{"compound": "GeSSe", "space_group": "P3m1, No. 156", "method": "LDA", "DOS near E_F (about ±0.2 eV) [states/eV per atom]": 0.190}
{"compound": "NbV5Sn2", "space_group": "P-4m2, No. 115", "method": "PBEsol", "DOS near E_F (about ±0.2 eV) [states/eV per atom]": 1.291, "c11 [GPa]": 278.0, "c12 [GPa]": 121.5, "c13 [GPa]": 121.4, "c33 [GPa]": 287.1, "c44 [GPa]": 0.13}
{"compound": "Sc3RuGa3Ge2", "space_group": "P-62m, No. 189", "method": "LAK", "DOS near E_F (about ±0.2 eV) [states/eV per atom]": 0.221}
{"compound": "Y3Ni2Ag", "space_group": "P4/mmm", "method": "HSE06", "DOS near E_F (about ±0.2 eV) [states/eV per atom]": 0.534, "arithmetic mean of the Voigt and Reuss shear moduli [GPa]": 36.01, "modulus of elasticity (Hill average) [GPa]": 93.65, "c11 [GPa]": 149.1, "c12 [GPa]": 36.60, "c13 [GPa]": 50.04}
{"compound": "MnPtCu2", "space_group": "I4/mmm, No. 139", "system": "ε_[110] = +4.5%, uniaxial", "method": "r2SCAN", "DOS near E_F (about ±0.2 eV) [states/eV per atom]": 0.343, "⟨v_F⟩ [10⁵ m/s]": 7.126, "spin polarization ratio near the Fermi energy [%]": -27.86, "maximum site-projected spin moment [μB]": 4.103, "strain energy per atom [meV atom⁻¹]": 12.32, "σ_uniaxial (tensile > 0) [GPa]": 6.009}
{"compound": "Hf2NbSi", "space_group": "P4/mmm", "system": "on the lattice of Hf2NbGa", "method": "LDA", "DOS near E_F (about ±0.2 eV) [states/eV per atom]": 0.727, "⟨v_F⟩ [10⁵ m/s]": 3.517}
{"compound": "Hf4AlB2Te", "space_group": "P-6m2, No. 187", "method": "HSE06", "DOS near E_F (about ±0.2 eV) [states/eV per atom]": 0.332}
{"compound": "W3RuN4", "space_group": "P-3m1, No. 164", "method": "PBEsol", "DOS near E_F (about ±0.2 eV) [states/eV per atom]": 0.538}
{"compound": "TaNb2Mo", "space_group": "Immm, No. 71", "system": "at the lattice parameters of HfNb2Mo", "method": "HSE12s", "DOS near E_F (about ±0.2 eV) [states/eV per atom]": 0.866, "⟨v_F⟩ [10⁵ m/s]": 4.924}
{"compound": "MgHfPtZn", "space_group": "F-43m, No. 216", "system": "(001) biaxial strain, ε = -0.75%", "method": "r2SCAN", "DOS near E_F (about ±0.2 eV) [states/eV per atom]": 0.421, "⟨v_F⟩ [10⁵ m/s]": 4.515, "strain energy per atom [meV atom⁻¹]": 0.526, "average in-plane normal stress (+ tensile, − compressive) [GPa]": -0.744}
{"compound": "orthorhombic VIr", "system": "-1.5% strain along [100], no Poisson relaxation", "method": "HSEsol", "DOS near E_F (about ±0.2 eV) [states/eV per atom]": 0.149, "strain energy per atom [meV atom⁻¹]": 5.689, "σ_uniaxial (tensile > 0) [GPa]": -9.480}
{"compound": "hexagonal FeGe", "space_group": "P6/mmm", "method": "WC", "DOS near E_F (about ±0.2 eV) [states/eV per atom]": 0.803, "spin polarization ratio near the Fermi energy [%]": -44.58, "maximum site-projected spin moment [μB]": 1.472, "experiment": "ordered moment = 1.6 μB (single crystal, for Fe, 4.2 K, single-crystal neutron diffraction)"}
{"compound": "ordered Hf0.5Ti0.5N", "space_group": "P-3m1, No. 164", "method": "HISS", "DOS near E_F (about ±0.2 eV) [states/eV per atom]": 0.256}
{"compound": "MgScRh4", "space_group": "F-43m, No. 216", "system": "at the lattice parameters of MgLaRh4", "method": "PBEsol", "DOS near E_F (about ±0.2 eV) [states/eV per atom]": 0.863, "isotropically averaged Drude plasma energy [eV]": 4.239, "direction-averaged resistivity scaling figure of merit (ρ_0λ) [10⁻¹⁶ Ω m²]": 11.88}
{"compound": "Sr2Y", "space_group": "R-3m, No. 166", "method": "AM05", "DOS near E_F (about ±0.2 eV) [states/eV per atom]": 1.999, "⟨v_F⟩ [10⁵ m/s]": 1.552}
{"compound": "V4CuZn", "space_group": "P4/mmm, No. 123", "method": "rSCAN", "DOS near E_F (about ±0.2 eV) [states/eV per atom]": 0.735}
{"compound": "BaMg2PtAu", "space_group": "I4mm, No. 107", "method": "PBEsol", "DOS near E_F (about ±0.2 eV) [states/eV per atom]": 0.414, "arithmetic mean of the Voigt and Reuss shear moduli [GPa]": 21.04, "modulus of elasticity (Hill average) [GPa]": 56.57, "c11 [GPa]": 79.60, "c12 [GPa]": 44.86, "c13 [GPa]": 51.58}
{"compound": "PtNi3", "space_group": "R-3m, No. 166", "system": "shear strain of +4.5% between the [1-100] and [0001] directions", "method": "HISS", "remark": "doubtful: the cell isn't fully relaxed", "DOS near E_F (about ±0.2 eV) [states/eV per atom]": 0.170, "spin polarization ratio near the Fermi energy [%]": 38.12, "maximum site-projected spin moment [μB]": 1.225, "strain energy per atom [meV atom⁻¹]": -11.10, "shear component of the stress tensor [GPa]": 1.306}
{"compound": "GdCuMnGe2", "space_group": "I-4m2", "system": "-3.6% biaxial strain in the (100) plane", "method": "LDA", "DOS near E_F (about ±0.2 eV) [states/eV per atom]": 0.670, "spin polarization ratio near the Fermi energy [%]": -24.47, "maximum site-projected spin moment [μB]": 6.955}
{"compound": "V3Ru", "space_group": "Immm, No. 71", "system": "at the lattice parameters of Nb3Ru", "method": "MS-PBEl", "DOS near E_F (about ±0.2 eV) [states/eV per atom]": 0.845, "⟨v_F⟩ [10⁵ m/s]": 3.229}
{"compound": "LiMoOsAl", "space_group": "F-43m, No. 216", "system": "(001) biaxial strain, ε = +2.4%", "method": "r2SCAN+SOC", "DOS near E_F (about ±0.2 eV) [states/eV per atom]": 0.103, "strain energy per atom [meV atom⁻¹]": 13.36, "average in-plane normal stress (+ tensile, − compressive) [GPa]": 6.428}
{"compound": "WFe2Ni", "space_group": "I4/mmm", "method": "PBEsol", "DOS near E_F (about ±0.2 eV) [states/eV per atom]": 0.956, "⟨v_F⟩ [10⁵ m/s]": 3.131, "spin polarization ratio near the Fermi energy [%]": -37.07, "arithmetic mean of the Voigt and Reuss shear moduli [GPa]": 116.9, "modulus of elasticity (Hill average) [GPa]": 305.4, "c11 [GPa]": 363.2}
{"compound": "Mo3Rh2Co", "space_group": "P-6m2, No. 187", "system": "at a pressure of 4 GPa", "method": "LDA", "DOS near E_F (about ±0.2 eV) [states/eV per atom]": 0.993, "spin polarization ratio near the Fermi energy [%]": -5.47, "maximum site-projected spin moment [μB]": 0.357}
{"compound": "PtAuIn2", "space_group": "P-3m1, No. 164", "method": "OFR2", "DOS near E_F (about ±0.2 eV) [states/eV per atom]": 0.375, "⟨v_F⟩ [10⁵ m/s]": 9.799}
{"compound": "Ru2PtIn", "space_group": "I4/mmm, No. 139", "method": "LDA", "DOS near E_F (about ±0.2 eV) [states/eV per atom]": 0.957, "⟨v_F⟩ [10⁵ m/s]": 3.097}
{"compound": "TiOsCoGa", "space_group": "F-43m", "system": "on the lattice of TiFeCoGa", "method": "PBEsol", "DOS near E_F (about ±0.2 eV) [states/eV per atom]": 0.203, "⟨v_F⟩ [10⁵ m/s]": 2.328, "maximum site-projected spin moment [μB]": 0.000}
{"compound": "La3SnO", "space_group": "Pm-3m, No. 221", "system": "(001) biaxial strain, ε = -0.8%", "method": "HSE06", "DOS near E_F (about ±0.2 eV) [states/eV per atom]": 0.748, "strain energy per atom [meV atom⁻¹]": 1.395, "average in-plane normal stress (+ tensile, − compressive) [GPa]": -1.131}
{"compound": "MnAg2AuS4", "space_group": "I-42m, No. 121", "system": "(001) biaxial strain, ε = -0.5%", "method": "r2SCAN", "DOS near E_F (about ±0.2 eV) [states/eV per atom]": 0.490, "spin polarization ratio near the Fermi energy [%]": 52.54, "maximum site-projected spin moment [μB]": 3.056, "strain energy per atom [meV atom⁻¹]": 0.091, "average in-plane normal stress (+ tensile, − compressive) [GPa]": -0.166}
{"compound": "ZrNbAl4", "space_group": "F-43m, No. 216", "method": "r2SCAN", "DOS near E_F (about ±0.2 eV) [states/eV per atom]": 0.373, "isotropically averaged Drude plasma energy [eV]": 3.955, "direction-averaged resistivity scaling figure of merit (ρ_0λ) [10⁻¹⁶ Ω m²]": 17.80}
{"compound": "Sr2Cu2In", "space_group": "Immm, No. 71", "method": "r2SCAN", "DOS near E_F (about ±0.2 eV) [states/eV per atom]": 0.485, "isotropically averaged Drude plasma energy [eV]": 3.750, "direction-averaged resistivity scaling figure of merit (ρ_0λ) [10⁻¹⁶ Ω m²]": 21.78}
{"compound": "Hf3Zn", "space_group": "P4/mmm, No. 123", "method": "HSE06", "DOS near E_F (about ±0.2 eV) [states/eV per atom]": 0.677, "⟨v_F⟩ [10⁵ m/s]": 3.805, "arithmetic mean of the Voigt and Reuss shear moduli [GPa]": 62.73, "modulus of elasticity (Hill average) [GPa]": 158.6, "c11 [GPa]": 193.9, "c12 [GPa]": 53.48}
{"compound": "GeSiC", "space_group": "P3m1, No. 156", "system": "at a pressure of 6 GPa", "method": "r2SCAN+SOC", "DOS near E_F (about ±0.2 eV) [states/eV per atom]": 0.172}